Simulation summary

At the PET-OMAD-S (machine-learned potential) level, AlB2P3 (P3m1) (-0.5% uniaxial strain along [0001]) shows a mean atomic volume of 14.1 A^3/atom.

According to DFT (PBE), hexagonal ordered PdPtGe$_{0.5}$Si$_{0.5}$ (P$\bar{6}$m2, No. 187) has a mean atomic volume of 15.0 A^3/atom.

According to DFT (PBE), VCrIrB2 (Cmcm) has a mean atomic volume of 10.0 A^3/atom.

According to PET-OMAD-S (machine-learned potential), NiAl (P-3m1) has a mean atomic volume of 12.6 A^3/atom. In the lab, NiAl (Pm-3m) shows a volume of 11.96 Å³/atom (diffraction).

According to MACE-MPA-0 (machine-learned potential), monoclinic Nb$_3$Ta$_3$CN$_5$ (Cm, No. 8) (+0.8% biaxial strain parallel to (001)) has a mean atomic volume of 11.0 A^3/atom.

According to r2SCAN meta-GGA, NbNF (Pmn21) has a mean atomic volume of 12.8 A^3/atom.

At the MACE-MPA-0+D3(BJ) (machine-learned potential) level, HfZrS4 (P-3m1) (+0.8% biaxial strain in the (0001) plane) shows a mean atomic volume of 22.1 A^3/atom.

According to PET-OMat-S (machine-learned potential), orthorhombic AlGaInSb$_3$ (Imm2, No. 44) (-1% biaxial strain parallel to (100)) has a mean atomic volume of 31.7 A^3/atom.

According to MACE-MPA-0 (machine-learned potential), tetragonal indium tantalate (InTaO$_4$) (P$\bar{4}$m2, No. 115) has a mean atomic volume of 11.6 A^3/atom. Experimentally, InTaO4 (P2/c) has a volume of 11.98 Å³/atom (diffraction).

At the DFT (PBE) level, orthorhombic ordered Zr$_{0.25}$Ti$_{0.75}$Se$_2$ (C222, No. 21) shows a mean atomic volume of 24.0 A^3/atom.

At the SevenNet-l3i5 (machine-learned potential) level, monoclinic dicopper tin trisulfide (Cu$_2$SnS$_3$) (Cm, No. 8) (uniaxial strain ∥ [100]: +2%) shows a mean atomic volume of 20.8 A^3/atom. In experiments on unstrained Cu2SnS3 (Cc), the volume is 20.06 Å³/atom (293 K, diffraction).

According to r2SCAN meta-GGA, GeSi13 (R3) has a mean atomic volume of 20.3 A^3/atom.

At the DFT (PBE) level, tetragonal InSc$_2$YN$_4$ (I4/mmm, No. 139) (uniaxial strain ∥ [110]: -0.8%) shows a mean atomic volume of 12.7 A^3/atom.

At the DFT-LDA level, tetragonal AlCo$_2$Ti (P4/mmm, No. 123) shows a mean atomic volume of 11.6 A^3/atom.

At the PBE+D3(BJ) level, hexagonal VWSe$_4$ (P$\bar{6}$m2, No. 187) (uniaxial strain ∥ [1$\bar{1}$00]: -0.75%) shows a mean atomic volume of 19.5 A^3/atom.

According to PET-OMat-S (machine-learned potential), sulvanite-type copper tantalum selenide (uniaxial strain ∥ [111]: -1.5%) has a mean atomic volume of 23.2 A^3/atom.

At the DFT (PBE) level, orthorhombic CoFeB$_2$ (Pmn2$_1$, No. 31) (-0.75% biaxial strain parallel to (001)) shows a mean atomic volume of 7.8 A^3/atom.

According to DFT (PBEsol), tetragonal SnPbSeTe (P4/mmm, No. 123) (uniaxial strain ∥ [110]: -1%) has a mean atomic volume of 29.8 A^3/atom.

According to PET-OMAD-S (machine-learned potential), monoclinic ordered In$_{0.25}$Al$_{0.75}$As (P2/m, No. 10) (P = 5 GPa) has a mean atomic volume of 18.3 A^3/atom.

According to SevenNet-l3i5 (machine-learned potential), orthorhombic Tl$_3$B$_2$Ta$_2$NbO$_{12}$ (Amm2, No. 38) has a mean atomic volume of 13.9 A^3/atom.

At the WC level, monoclinic ordered In$_{0.75}$Ga$_{0.25}$P$_{0.5}$As$_{0.5}$ (Cm, No. 8) (-0.8% biaxial strain parallel to (010)) shows a mean atomic volume of 25.5 A^3/atom.

According to PET-OMat-S (machine-learned potential), NbCoSi2 (P4/mmm) has a mean atomic volume of 13.4 A^3/atom.

According to SevenNet-0 (machine-learned potential), hexagonal NiCoRu$_2$ (P$\bar{6}$m2, No. 187) has a mean atomic volume of 12.5 A^3/atom.

According to DFT-LDA, tetragonal GaYN$_2$ (I4$_1$/amd, No. 141) has a mean atomic volume of 12.0 A^3/atom.